Simulation summary

According to revPBE, V$_6$O$_{13}$ in C2/m, monoclinic has a bulk elastic modulus of 129 GPa.
At the B3LYP level, Ca$_4$LaO$_{10}$B$_3$ in Cm, monoclinic shows a bulk elastic modulus of 96 GPa.
According to HSE06+D3, cubic SrCl$_2$ has a bulk elastic modulus of 40 GPa. When SrCl2 (Fm-3m) is measured, the bulk modulus is 34.3 GPa (195 K, from ultrasonic pulse-echo elastic constants).
According to SCAN, α-WB has a bulk elastic modulus of 367 GPa. Experimentally, it has a bulk modulus of 381 GPa (powder, radial X-ray diffraction in a diamond anvil cell to 36 GPa).
According to PBEsol, Reuss's bound at 300 K, on the crystal relaxed again in that, α-Ca has a bulk elastic modulus of 17 GPa. Experimentally, Ca (Fm-3m) has a bulk modulus of 17.2 GPa (fcc, 298 K, annealed).
At the HSEsol, Reuss's bound, as under hydrostatic pressure level, PbFeO$_4$B in Pnma, orthorhombic shows a bulk elastic modulus of 60 GPa.
According to HSE06, AlO(OH) in Pmn21 has a bulk elastic modulus of 168 GPa. In the lab, it shows a bulk modulus of 162.9 GPa (single crystal, Brillouin scattering).
According to r2SCAN0, InNbO4 in P2/c has a bulk elastic modulus of 199 GPa. When InNbO4 (P2/c) is measured, the bulk modulus is 179 GPa (powder, synchrotron X-ray diffraction under pressure).
At the revTPSS level, AlB2-type HfB$_2$ in P6/mmm, hexagonal shows a bulk elastic modulus of 267 GPa. In experiments on it, the bulk modulus is 210 GPa (298 K, derived from measured Young's and shear moduli; common value for TiB2, ZrB2 and HfB2).
At the PBEsol level, rhombohedral BiFeO3 in R3c shows a bulk elastic modulus of 115 GPa. Experimentally, it has a bulk modulus of 100 GPa (powder, synchrotron XRD in a diamond anvil cell at room temperature).
At the optB86b-vdW level, orthorhombic FeSe$_2$ shows a bulk elastic modulus of 127 GPa. Measurements on it find a bulk modulus of 114.1 GPa (marcasite-type orthorhombic, single crystal, 300 K, single-crystal X-ray microdiffraction in diamond anvil cell).
According to revPBE, rock-salt VN has a bulk elastic modulus of 272 GPa. As measured, VN (B1, Fm-3m) has a bulk modulus of 268 GPa (film on MgO substrate).
According to AM05, NaCl-type LaS has a bulk elastic modulus of 88 GPa. Measurements on LaS (Fm-3m) find a bulk modulus of 89 GPa (powder, synchrotron X-ray diffraction in a diamond anvil cell).
According to MS2, rock-salt KCl in Fm$\bar{3}$m, cubic has a bulk elastic modulus of 19 GPa. When it is measured, the bulk modulus is 18.2 GPa.
According to vdW-DF2, Ti$_2$CS in P6$_3$/mmc, hexagonal has a bulk elastic modulus of 154 GPa. Experiment gives it a bulk modulus of 140 GPa (hexagonal MAX phase, polycrystal, 298 K, sound velocities).
At the HSE06+D3 level, beta-GaS shows a bulk elastic modulus of 41 GPa. As measured, GaS (P63/mmc) has a bulk modulus of 37 GPa.
At the r²SCAN level, ZrGeO$_4$ in I4$_1$/a, tetragonal shows a bulk elastic modulus of 228 GPa. In the lab, ZrGeO4 (I41/a) shows a bulk modulus of 238 GPa.
At the r2SCAN0 level, hcp Ru in P63/mmc shows a bulk elastic modulus of 388 GPa. Measurements on Ru (P63/mmc) find a bulk modulus of 320.8 GPa (hcp).
According to RPBE, K2Zn(CN)4 in Fd-3m has a bulk elastic modulus of 14 GPa.
According to BEEF-vdW, L12 Rh$_3$Nb has a bulk elastic modulus of 238 GPa.
According to HSE06+D3, η-TiNi3 in P63/mmc has a bulk elastic modulus of 240 GPa.
At the HSE06 level, α-Y shows a bulk elastic modulus of 42 GPa. Experiment gives it a bulk modulus of 40 GPa (hcp, equation of state fit).
According to SCAN, YAG (Y3Al5O12) in Ia-3d has a bulk elastic modulus of 189 GPa. Measurements on it find a bulk modulus of 180 GPa.
According to PBEsol, Reuss's bound, as under hydrostatic pressure, cubanite (Fe$_2$CuS$_3$) in Pnma, orthorhombic (remark: it relaxed far from the starting structure) has a bulk elastic modulus of 61 GPa. Measurements on it find a bulk modulus of 55.3 GPa (orthorhombic cubanite, single crystal, 300 K, single-crystal X-ray compression).